Simulation summary

## Hf1 O4 Si1 in F4̄3m, #216
DFT-PBE results
cell length a: 8.244 Å
density ρ: 3.207 g/cm^3
mean nearest-neighbour distance: 1.684 Å
minimum first-shell distance around Hf: 1.937 Å
first-shell Hf bond distance (max.): 1.937 Å
lab value: Hf1 O4 Si1 (hafnon, zircon type, I41/amd): density = 7 g/cm³

## Ag2 In1 Sn1 in P3m1, #156, -1% isotropic strain within the (0001) plane
RPBE results
remark: doubtful
DOS near E_F (about ±0.2 eV): 0.304 states/eV per atom

## Ag2ZnSnS4 in I-42m, -1.5% biaxial strain in the (110) plane
optB88-vdW results
energy difference ΔE with respect to the unstrained lattice: 3.031 meV atom⁻¹
mean in-plane stress (negative in compression): -1.341 GPa

## zinc-blende BAs
rev-vdW-DF2 results
theoretical electronic band gap: 1.22 eV
lab value: band gap = 1.83 eV (zincblende, single crystal, UV-Vis transmission)

## Cr1 Mo1 N2 in P3̄m1, #164, ordered P3̄m1 structure with 62% unlike-atom pairs
SevenNet-l3i5 (machine-learned potential) results
remark: doubtful: the cells may differ in a second way, such as a distortion that only some of them made, so their differences needn't come from the stated change
polycrystalline shear wave velocity: 4.421 km s⁻¹
Debye temperature from elastic wave velocities: 698.6 K

## Al4 Co1 Cu1 in R3̄m, #166
DFT (LDA) results
DOS near E_F (about ±0.2 eV): 0.482 states/eV per atom

## Ba1 Br1 Sb1 in Fmmm, #69
SevenNet-0 (machine-learned potential) results
average volume per atom: 38.9 A^3/atom

## LaCo2GeSi in I4mm, -2.25% biaxial strain in the (110) plane
DFT-PBE results
cell length a: 4.014 Å
unit cell dimension c: 10.11 Å
density ρ: 7.297 g/cm^3
mean nearest-neighbour distance: 2.454 Å
minimum first-shell distance around Ge: 2.359 Å
first-shell Ge bond distance (max.): 2.359 Å

## Nb1 O6 Pb2 Ti1 in Pmm2, #25
DFT-PBE results
average volume per atom: 13.1 A^3/atom

## Ga5 N6 Sc1 in R3, #146
GFN1-xTB (tight binding) results
G_Hill: 42.00 GPa
aggregate Young's modulus Y (VRH): 110.8 GPa
C11: 166.3 GPa
C12: 77.48 GPa
C13: 61.45 GPa
C33: 187.7 GPa

## Sc2ZrHfO7 in Cmc21
SevenNet-0+D3(BJ) (machine-learned potential) results
average volume per atom: 12.9 A^3/atom

## Ge2 Sn3 in P4/mbm, #127, uniaxially strained by +0.5% along [110]
AM05 results
DOS near E_F (about ±0.2 eV): 0.469 states/eV per atom

## Cr2HfZrN4 in Cmmm, -1.5% biaxial strain in the (001) plane
DFT-PBE results
first-shell Zr bond distance (max.): 2.225 Å
relative change in the (001) interplanar spacing: 0.849 %

## Cd1 Cu4 Mg1 Se8 Si2 in Pm, #6, +2% isotropic strain within the (001) plane
DFT-PBEsol results
first-shell Cd bond distance (max.): 2.696 Å
relative change in the (001) interplanar spacing: -1.903 %

## Hf1 O8 Si2 Zr1 in I4̄m2, #119
DFT-PBE results
density ρ: 5.666 g/cm^3
mean nearest-neighbour distance: 1.723 Å
cell length a: 6.649 Å
unit cell dimension c: 6.018 Å
average distance from the Zr site to its 8 nearest neighbors: 2.215 Å

## I1 Ni2 P1 in Cm, #8, +2.4% isotropic strain within the (001) plane
PET-MAD-S 1.6 (machine-learned potential) results
energy difference ΔE with respect to the unstrained lattice: 12.87 meV atom⁻¹
mean in-plane stress (negative in compression): 4.838 GPa

## C1 Ge1 Si2 in Cm, #8
PET-MAD-S 1.6 (machine-learned potential) results
average volume per atom: 15.1 A^3/atom

## Al2 Ga1 N3 in P3m1, #156, +1.5% isotropic strain within the (101̄0) plane
PBE+D3(BJ) results
average electron effective mass: 0.24 mₑ

## Cr1 Cs1 K1 O3 in Cmce, #64
DFT (r2SCAN) results
highest spin magnetic moment among all atomic sites: 1.750 Bohr magnetons

## Ni2 Pd2 Pt1 Si3 in Pm, #6
PET-OMat-S (machine-learned potential) results
bulk elastic modulus: 146 GPa

## TiGeSi in Fdd2, +1.5% uniaxial strain along [010]
DFT-PBEsol results
cell length a: 4.857 Å
b-axis lattice constant: 8.745 Å
unit cell dimension c: 8.350 Å
density ρ: 5.566 g/cm^3
mean nearest-neighbour distance: 2.591 Å
minimum first-shell distance around Si: 2.590 Å

## CoNi2Cu3 in Pmmm
LDA (VWN) results
DOS near E_F (about ±0.2 eV): 0.857 states/eV per atom
near-E_F spin polarization: -54.95 %
highest spin magnetic moment among all atomic sites: 1.708 Bohr magnetons

## Hf1 N3 Ta1 Ti1 in P3m1, #156
SevenNet-l3i5 (machine-learned potential) results
average volume per atom: 10.8 A^3/atom

## O6 Re1 W1 in Pmma, #51
DFT-PBEsol results
average volume per atom: 13.4 A^3/atom

## In1 Rb2 Sc1 Se4 in I4̄2m, #121
DFT (LDA) results
average electron effective mass: 0.53 mₑ

## Co4 Cu1 Ni3 in Pmmm, #47, under an applied pressure of 6 GPa
AM05 results
magnetic moment per atom: 1.02 μB per atom

## Sn3SSe5 in R3, -1.5% biaxial strain in the (0001) plane
PBE+D3(BJ) results
theoretical electronic band gap: 0.57 eV
lab value: unstrained Sn3SSe5 (alloy, P-3m1): optical gap = 1.41 eV (300 K, piezoreflectance)

## P1 Pb1 Sb1 Zn2 in P4mm, #99
DFT-PBEsol results
heat of formation: 0.13 eV per atom

## In2 N6 Sc3 Y1 in Cm, #8
MACE-MPA-0 (machine-learned potential) results
lowest zone-centre optic mode frequency (negative when imaginary): 100.0 cm^-1

## CdCuS2 in R3m
DFT-PBE results
heat of formation: -0.33 eV per atom

## Cd1 Ge2 N4 Sn1 in Cm, #8
MACE-MPA-0+D3(BJ) (machine-learned potential) results
average volume per atom: 13.7 A^3/atom

## Bi1 Ga1 in R3̄m, #166
MACE-MPA-0 (machine-learned potential) results
average volume per atom: 27.3 A^3/atom